Calculated properties

With PBE+D3(BJ), we obtain for B2NP (space group P-6m2) a calculated lowest direct band-gap energy E_dir of 0.445 eV.

Calculations on Be4La2O10ScY (space group P1) with PBEsol yield an a-axis length of 5.116 angstrom, a b lattice parameter of 5.185 angstrom, a c of 7.235 angstrom, a theoretical density of 5.264 g/cm3, a mean nearest-neighbour distance of 1.753 angstrom and a minimum first-shell distance around O of 1.584 angstrom.

Calculations on ordered PbTi0.5Hf0.5O3 (space group P4/mmm) with PBE yield a mean atomic volume of 13.5 Å3/atom.

With PBEsol, we obtain for bcc Fe a magnetic moment per atom of 2.13 μ_B/atom. Experiment gives it a saturation moment per atom of 2.22 μB (ground state).

Calculations on ordered GaP0.5As0.25Sb0.25 (space group Pmm2) with GFN1-xTB (tight binding) yield a Hill-averaged shear modulus G_H of 31.53 GPa and a Hill Young's modulus E_H of 81.03 GPa.

Calculations on ordered Mg0.5Hg0.5Se (space group R3m) (-1.6% biaxial strain parallel to (0001)) with HSE06@PBE yield a calculated lowest direct band-gap energy E_dir of 1.000 eV.

With r2SCAN, we obtain for B1 CdTe a mean atomic volume of 28.0 Å3/atom. In the lab, CdTe (F-43m) shows a volume of 34.01 Å³/atom (diffraction).

Calculations on ordered AlAs0.75Sb0.25 (space group Pmm2) with LAK (remark: doubtful) yield a hole conductivity effective mass (directional harmonic mean) of 0.377 mₑ.